TaNbP2 (C2), C2 order by WC (remark: doubtful: it includes the strain energy of another functional's geometry) -> energy relative to the Pc order with 38% unlike pairs -0.148 meV/atom
CsCl-type RuTi by PBE -> energy of formation -0.7 eV per atom [experiment: formation enthalpy -154 kJ/mol (calorimetry)]